DFT results

## C<sub>17</sub>H<sub>15</sub>NO<sub>4</sub> [No. 1], under 4.5 GPa
DD-RSH-CAM results
calculated E<sub>gap</sub>: 4.42 eV

## intermetallic HfAg<sub>8</sub> [No. 139]
vdW-DF-cx results
remark: doubtful: it includes the strain energy of another functional's geometry
formation energy: 0.04 eV atom⁻¹

## sodium lutetium cobalt oxide NaLuCo<sub>4</sub>O<sub>8</sub> [No. 216]
r2SCAN results
formation energy: -1.80 eV atom⁻¹

## barium calcium telluride Ba<sub>2</sub>CaTe<sub>3</sub> [No. 164]
vdW-DF-cx results
elastic stiffness c13: 25.73 GPa
elastic stiffness c33: 51.45 GPa
elastic stiffness c44: 29.05 GPa
polycrystalline Poisson's ratio ν (Hill average): 0.253
polycrystalline longitudinal elastic wave velocity v<sub>l</sub>: 3.463 km s⁻¹
polycrystalline shear wave velocity: 1.993 km s⁻¹

## InTeCl [No. 12], with the lattice vectors of RhTeCl
LDA results
N(E) within ~0.2 eV of E<sub>F</sub>: 0.167 states/eV per atom

## zinc gold antimonide ZnAuSb [No. 186], (0001) in-plane biaxial strain of +1.5%
PET-OMat-S (machine-learned potential) results
energy difference ΔE with respect to the unstrained lattice: 3.083 meV/atom
mean biaxial stress (tension positive): 1.108 GPa

## WS2 [P-6m2]
HSE06+D3 results
calculated E<sub>gap</sub>: 1.77 eV
expt.: WS2 (P-6m2): band gap 2.38 eV (film, 1 layer, 300 K, scanning tunnelling spectroscopy)

## platinum palladium sulfide Pt<sub>5</sub>PdS<sub>12</sub> [No. 12]
CAM-B3LYP results
calculated smallest direct gap: 3.789 eV

## 4H-ZnS, sheared by +5.4% between the [0001] and [1-100] axes
optB88-vdW results
harmonic mean of the directional hole effective masses: 0.421 m₀
energy difference ΔE with respect to the unstrained lattice: 4.699 meV/atom
τ: 1.427 GPa
expt.: unstrained ZnS (phase not stated): hole mass 0.58 m_e (300 K, zincblende and wurtzite not distinguished)

## iron aluminum germanide Fe<sub>6</sub>AlGe [No. 187], spin-polarized, FM
WC results
magnetization M: 1.53 μB per atom

## anatase TiO2 [I41/amd], -2% biaxial strain in the (001) plane
Buckingham (force field) results
V/N: 11.1 A^3/atom
expt.: unstrained TiO2 (I41/amd): volume 11.36 Å³/atom (diffraction)

## calcium tantalum oxide Ca<sub>2</sub>Ta<sub>2</sub>O<sub>7</sub> [No. 4]
HSE06 results
calculated smallest direct gap: 4.948 eV

## LiF<sub>2</sub>H [No. 166]
LDA results
V/N: 8.0 A^3/atom

## CoNi2In3 [P4/mmm]
OFR2 results
magnetization M: 0.11 μB per atom

## Nb<sub>2</sub>CSe<sub>2</sub> [No. 166], R-3m symmetry prior to optimization
rVV10 results
remark: without LO-TO splitting
highest-frequency Γ mode without LO–TO splitting: 537 cm^-1

## intermetallic Cu<sub>3</sub>Au<sub>2</sub>AgPb<sub>2</sub> [No. 38]
PET-OMat-S (machine-learned potential) results
remark: without LO-TO splitting
highest-frequency Γ mode without LO–TO splitting: 185 cm^-1

## Co2IrPd [P21/m]
optB88-vdW results
magnetization M: 0.97 μB per atom

## Sr<sub>6</sub>AsP<sub>2</sub>At<sub>3</sub> [No. 12], under uniaxial strain of +2% in the [100] direction
r2SCAN results
calculated smallest direct gap: 1.996 eV

## indium gallium nitride InGaN<sub>2</sub> [No. 26]
LDA results
remark: doubtful: it includes the strain energy of another functional's geometry
formation energy: -0.46 eV atom⁻¹

## calcium thallium iodide CaTl<sub>2</sub>I<sub>4</sub> [No. 12]
PET-MAD-S 1.6 (machine-learned potential) results
formation energy: -1.37 eV atom⁻¹

## Pt<sub>3</sub>Ni<sub>5</sub>Ge<sub>3</sub>Si<sub>5</sub> [No. 8], under 9 GPa
mBEEF results
N(E) within ~0.4 eV of E<sub>F</sub>: 0.284 states/eV per atom

## lanthanum chromium aluminum oxide LaCr<sub>2</sub>AlO<sub>6</sub> [No. 146]
MACE-MPA-0+D3(BJ) (machine-learned potential) results
remark: not the ground state; without LO-TO splitting
highest-frequency Γ mode without LO–TO splitting: 734 cm^-1

## TiSHCl [R3m], +0.8% biaxial strain in the (0001) plane
HSE06+D3 results
relative change in the (0001) interplanar spacing: -0.241 %

## titanium molybdenum germanide Ti<sub>2</sub>MoGe<sub>6</sub> [No. 21], +1% biaxial strain in (001), no Poisson relaxation
r2SCAN results
nearest-neighbor distance averaged over all atoms: 2.641 angstrom
shortest Mo–neighbor distance in the first coordination shell: 2.655 angstrom
distance from Mo to its farthest first-shell neighbor: 2.865 angstrom

## beryllium copper sulfide BeCu<sub>4</sub>S<sub>5</sub> [No. 160], (11-20) in-plane biaxial strain of -0.5%
r2SCAN results
V/N: 16.6 A^3/atom

## intermetallic Ti<sub>4</sub>RhCu [No. 65]
r2SCAN results
V/N: 15.3 A^3/atom

## titanium tungsten chromium nitride TiW<sub>2</sub>CrN<sub>4</sub> [No. 156], (0001) in-plane biaxial strain of -2.4%
r2SCAN results
N(E) within ~0.4 eV of E<sub>F</sub>: 0.483 states/eV per atom
energy difference ΔE with respect to the unstrained lattice: 28.58 meV/atom
mean biaxial stress (tension positive): -20.42 GPa

## Sr<sub>2</sub>Pd<sub>4</sub>As<sub>3</sub>Pb [No. 115], (110) in-plane biaxial strain of -1.5%
MACE-MPA-0 (machine-learned potential) results
energy difference ΔE with respect to the unstrained lattice: 2.753 meV/atom
mean biaxial stress (tension positive): -1.362 GPa

## lutetium selenide LuSe [No. 194]
r2SCAN results
formation energy: -1.79 eV atom⁻¹

## calcium lead sulfide CaPb<sub>2</sub>S<sub>3</sub> [No. 164]
HISS results
frequency of the lowest Γ-point optical mode (negative values denote imaginary frequencies): 42.36 cm^-1

## C<sub>2</sub>As<sub>2</sub>F<sub>12</sub>N<sub>2</sub>Te<sub>4</sub> [No. 14], under 8 GPa
r2SCAN+D3(BJ) results
V/N: 14.5 A^3/atom

## HfSSe [P63mc], -0.75% uniaxial strain along [1-100]
GW (G₀W₀@r2SCAN) results
calculated smallest direct gap: 2.568 eV